Simulation summary

Formula; Space group; expt.; Theory; Remark; Result
trigonal NaMnAlF₆; P3̄1c, trigonal; -; r²SCAN+U shifted to the HSE06 gap; -; "long-wavelength limit of the optical refractive index n∞ 1.41; ε∞ 1.99; optical constant n at 589 nm 1.42; birefringence Δn at long wavelengths 0.010; birefringence at 589 nm 0.011; constringence 100"
Li6CrF12; R-3; -; r²SCAN; -; cell volume per atom 10 A^3/atom
tetragonal FrK₃H₄; I4/mmm, tetragonal; -; r²SCAN+rVV10 shifted to the HSE06 gap; -; "RI at 589 nm (polarization ⊥ c) 1.72; n (E ∥ c, λ = 589 nm) 1.70"
tetragonal ordered SrMg₀.₅Zn₀.₅Bi₂; I4̄m2, tetragonal; -; r²SCAN+rVV10; -; "magnitude of e²qQ/h at the Mg site 1.75 MHz; highest pure quadrupole resonance frequency of magnesium 0.525 MHz; zz component of the Zn electric-field-gradient tensor in its principal axis system 0.01 ×10²¹ V/m²"
Tl3MnCl7; P4/mbm; -; r²SCAN+U+rVV10; -; chlorine 3p band centre (filled states only, valence band top at zero) -2.13 eV
La2Co2GaC; Immm; -; r²SCAN; With all its spins parallel, the crystal lies 14 meV per spin above this order in r2SCAN, which is far less than in the model. So its spins don't follow the model, and none of these values can be relied on; asymptotic Curie temperature -220 K
trigonal BaLaAgCl₆; P3̄1c, trigonal; -; HSE06; -; calculated E_gap 5.3 eV
tetragonal SrCuZnGa₂; I4̄m2, tetragonal; -; r²SCAN; -; "Sr 4d projected DOS at the Fermi level (states/eV per Sr atom) 0.53; Cu 3d projected DOS at the Fermi level (states/eV per Cu atom) 0.13; Zn 3d projected DOS at the Fermi level (states/eV per Zn atom) 0.016; Ga 4s projected DOS at the Fermi level (states/eV per Ga atom) 0.048; Ga 4p projected DOS at the Fermi level (states/eV per Ga atom) 0.58"
MoCr2Pd9; P4/mmm; -; r²SCAN; -; "mean Mo Bader volume 13.3 Å3; mean Cr Bader volume 11.0 Å3; mean Pd Bader volume 15.9 Å3"
triclinic C₇H₇ClN₂S; P1̄, triclinic; -; r²SCAN+rVV10 shifted to the HSE06 gap; -; "long-wavelength limit of the optical refractive index n∞ 1.83; ε∞ 3.36; optical constant n at 589 nm 1.89; birefringence Δn at long wavelengths 0.352; birefringence at 589 nm 0.402; constringence 21"
tetragonal Zr₄NiZn; I422, tetragonal; -; r²SCAN; -; "imaginary part of the interband dielectric function at 0.5 eV 117; imaginary part of the interband dielectric function at 0.75 eV 73; imaginary part of the interband dielectric function at 1 eV 57; imaginary part of the interband dielectric function at 1.25 eV 36; imaginary part of the interband dielectric function at 1.5 eV 28; imaginary part of the interband dielectric function at 2 eV 17"
monoclinic Ba₄AgAuI₂; P2/m, monoclinic; -; r²SCAN+rVV10; -; "imaginary part of the interband dielectric function at 3 eV 3.7; imaginary part of the interband dielectric function at 5 eV 3.8"
ZrPd4In3; P4/mmm; -; r²SCAN; -; "minimum palladium–indium bond distance d_min 2.83 Å; minimum zirconium–palladium bond distance d_min 2.83 Å"
ZrRu6P4; P-6m2; -; r²SCAN; -; "imaginary part of the interband dielectric function at 3 eV 19; imaginary part of the interband dielectric function at 5 eV 13"
tetragonal Na₄PbS₄; P4̄2₁c, tetragonal; -; r²SCAN; -; "mean Na Bader volume 10.2 Å3; mean Pb Bader volume 22.9 Å3; mean S Bader volume 38.5 Å3"
orthorhombic Ca₂Au₂Hg₃; Cmmm, orthorhombic; -; r²SCAN; -; "mean Ca Bader volume 14.1 Å3; mean Au Bader volume 28.3 Å3; mean Hg Bader volume 28.5 Å3"
monoclinic FrTa(PO₄)₂; C2/m, monoclinic; -; r²SCAN; -; electron band mass 1.50 m0
monoclinic LiSr₂CeTe₄; P2/m, monoclinic; -; r²SCAN+rVV10; -; "zz component of the Li electric-field-gradient tensor in its principal axis system 0.019 ×10²¹ V/m²; asymmetry parameter of the electric field gradient at Li 0.37; magnitude of e²qQ/h at the Li site 0.019 MHz; highest pure quadrupole resonance frequency of lithium 0.010 MHz"
monoclinic Cu₂AsCl₆; C2/c, monoclinic; -; r²SCAN+U+rVV10; -; "zz component of the Cu electric-field-gradient tensor in its principal axis system -4.95 ×10²¹ V/m²; asymmetry parameter of the electric field gradient at Cu 0.23; magnitude of e²qQ/h at the Cu site 26.3 MHz; highest pure quadrupole resonance frequency of copper 13.3 MHz; zz component of the As electric-field-gradient tensor in its principal axis system -11.9 ×10²¹ V/m²; asymmetry parameter of the electric field gradient at As 0.61"
Y11Pt4Al9; Cmmm; -; r²SCAN; -; (ρλ)_max (worst transport axis) 56.1 ×10⁻¹⁶ Ω m²
tetragonal TaRu₂Pt; P4/mmm, tetragonal; -; r²SCAN; -; formation energy -0.5 eV/atom
tetragonal ordered BaGa₂.₅Al₁.₅; P4̄m2, tetragonal; -; r²SCAN; -; "number of electrons in occupied 3p states per Al atom 2.3; centre of gravity of the occupied Al 3p states with respect to the Fermi energy -3.03 eV"
rhombohedral Y₈Ge₃Te₅; R3̄m, rhombohedral; -; r²SCAN+rVV10; -; "Y 4d projected DOS at the Fermi level (states/eV per Y atom) 0.42; Ge 4s projected DOS at the Fermi level (states/eV per Ge atom) 0.002; Ge 4p projected DOS at the Fermi level (states/eV per Ge atom) 0.081; Te 5s projected DOS at the Fermi level (states/eV per Te atom) 0.002; Te 5p projected DOS at the Fermi level (states/eV per Te atom) 0.056"
MnFeP4O12; C2/c; -; r²SCAN+U shifted to the HSE06 gap; -; "refractive index for 589 nm light polarised at an angle of 43° to the a-axis 1.64; n (E ∥ b, λ = 589 nm) 1.65; refractive index at 14° from [001] at a wavelength of 589 nm 1.67"
hexagonal YPd₂Sn; P6₃/mmc, hexagonal; YPd2Sn (cubic L21 Heusler, Fm-3m): Debye temperature 210 K (ceramic, calorimetric, relaxation calorimetry); r²SCAN; metallic, and in good metals electrons carry most of the heat; "bulk-to-shear modulus ratio 2.49; vl 4.52 km s⁻¹; shear sound velocity 2.31 km s⁻¹; mean acoustic wave velocity 2.59 km s⁻¹; characteristic Debye temperature Θ 283 K; glass limit of κ_lat 0.69 W/m-K"
tetragonal ZrMnPt₆; P4/mmm, tetragonal; -; r²SCAN; metallic, and in good metals electrons carry most of the heat; "bulk-to-shear modulus ratio 2.47; vl 4.51 km s⁻¹; shear sound velocity 2.31 km s⁻¹; mean acoustic wave velocity 2.59 km s⁻¹; characteristic Debye temperature Θ 309 K; glass limit of κ_lat 0.81 W/m-K"
rhombohedral CsBiMn₂Br₈; R32, rhombohedral; -; r²SCAN+U+rVV10; -; electron band mass 5.90 m0
orthorhombic BaSr₂Ga₂Sn₂; Immm, orthorhombic; -; r²SCAN; -; "light transmittance τv of a 10 nm layer 25 %; bandwidth of hyperbolic dispersion 0.43 eV; average interband contribution to Im(ε) in the 800–2500 nm range 8.7"
monoclinic Cs(H₃PO₄)(H₂PO₄); P2₁/c, monoclinic; -; HSE06; -; calculated E_gap 7.5 eV
K2HgF6; P-3m1; -; r²SCAN; -; "abs(m_spin) on Hg (SOC) 0.57 μ_B; abs(m_spin) on F (SOC) 0.23 μ_B"
triclinic HgI₂Cl; P1, triclinic; -; r²SCAN+rVV10 shifted to the HSE06 gap; -; "calculated offset of the absorption onset above the band gap 0.12 eV; photon energy hν at the 10 per micron onset of direct absorption 3.10 eV; linear absorption coefficient (direct transitions, 589 nm) 0.00 per μm; theoretical maximum power conversion efficiency of a 0.5 μm thick solar cell from direct absorption 6.7 %"
monoclinic Rb₅Li₆B₁₁O₂₂; C2, monoclinic; -; r²SCAN shifted to the HSE06 gap; -; "photon energy hν at the 1 per micron onset of direct absorption 7.04 eV; calculated offset of the absorption onset above the band gap 0.95 eV; photon energy hν at the 10 per micron onset of direct absorption 8.22 eV; linear absorption coefficient (direct transitions, 589 nm) 0.00 per μm; theoretical maximum power conversion efficiency of a 0.5 μm thick solar cell from direct absorption 0.0 %"